Ti3TaTl2C2 (P3m1, no. 156), at 1.5 GPa | r2SCAN meta-GGA | change in volume -1.013 %
YGe3 (I4/mmm, no. 139), same cell size and shape as YSi3 | r2SCAN meta-GGA (remark: doubtful) | density of states within about 0.4 eV of the Fermi level 0.372 states/eV per atom
Cu2HgSnSe2S2 (Fmm2) | HSE06 hybrid DFT | theoretical band gap 0.56 eV
Ta2CoNiSi2 (R-3m, no. 166) | r²SCAN+rVV10 | formation energy -0.06 eV per atom
MnCo2Pb (Fm-3m, no. 225) | MS-B86bl | net magnetic moment 1.33 μB per atom
Ca2OsBiO6 (R-3), -3% biaxial strain in the (0001) plane | PBEsol+SOC | net magnetic moment 0.26 μB per atom
LaYSn2Sb2O12 (P31m, no. 157), (0001) biaxial strain, ε∥ = +2.25%, ε⊥ = 0 | DFT (PBEsol) | mean electron effective mass 0.47 electron masses
AgSbO2 (R-3m) | r2SCAN meta-GGA | mean Fermi velocity 3.147 10⁵ m/s
Mg2Sc6O (Fm-3m, no. 225) | revTPSS | theoretical band gap 0.00 eV
HfTi3Si2C6 (P3m1), +1.6% uniaxial strain along [11-20] | r2SCAN meta-GGA (remark: doubtful) | mean electron effective mass 0.79 electron masses
TiPd5Si (P4/mmm, no. 123) | r²SCAN+D3(BJ)-ATM | volume 14.8 Å³ per atom
Na2CdBr4 (Cmmm), -0.75% uniaxial strain along [001] | mTASK | mean electron effective mass 0.72 electron masses
C6H12N4O8Si (P-1, no. 2) | rVV10 | lattice constant a 6.991 Å | lattice constant b 7.309 Å | lattice constant c 12.35 Å | density 1.615 g/cm³ | mean distance to the nearest neighbour 1.174 Å [experiment: a = 7.224, b = 7.411, c = 12.281 Å (single crystal, 173 K, single-crystal X-ray diffraction, on the paper's own axes)]
Pb2CdS3 (I4/mmm, no. 139), (110) biaxial strain, ε∥ = +1.5%, ε⊥ = 0 | DFT (PBEsol) | energy relative to the unstrained cell 4.272 meV/atom | mean in-plane stress, positive in tension 1.949 GPa
CaNbVO6 (P-1, no. 2), P-1 chemical order, 67% hetero-pairs | DFT (PBEsol) (remark: doubtful) | hole mass (harmonic mean over directions) 2.704 m_e
Hf3Mn2Ag (P4/mmm) | DFT-LDA | bulk modulus 161 GPa
TiRhAgAl (I-4m2, no. 119) | HSE06 hybrid DFT | density of states within about 0.2 eV of the Fermi level 0.653 states/eV per atom | mean Fermi velocity 3.213 10⁵ m/s
chalcopyrite copper indium ditelluride, -1% (001) biaxial strain | r2SCAN meta-GGA | volume 30.1 Å³ per atom [experiment: unstrained CuInTe2 (I-42d): volume = 29.33 Å³/atom (diffraction)]
TaW7 (C2/m, no. 12), uniaxial strain ε = +1.6% along [100] | GFN1-xTB (tight binding) | volume 16.8 Å³ per atom
rhombohedral Lu6MoO12 (R-3, no. 148) | optB86b-vdW (remark: doubtful: it includes the strain energy of another functional's geometry) | formation energy -3.49 eV per atom
ordered TiSi0.5Ge0.5O4 (I-4m2, no. 119) | ωB97X | onset of strong absorption (10 per μm) 9.824 eV | reflectance at 589 nm 8.595 % | refractive index at 589 nm 1.829 | extinction coefficient at 589 nm 0.000 | refractive index at 193 nm 1.990 | extinction coefficient at 193 nm 0.000
SnBi2O6 (P-31m, no. 162), at 7.5 GPa | r2SCAN meta-GGA | density of states within about 0.2 eV of the Fermi level 0.313 states/eV per atom
Ta2W3N5 (Amm2, no. 38), at 10 GPa | r2SCAN meta-GGA | density of states within about 0.2 eV of the Fermi level 0.362 states/eV per atom
NdVO3 (Pm-3m, no. 221) | r2SCAN meta-GGA (remark: doubtful) | formation energy -3.20 eV per atom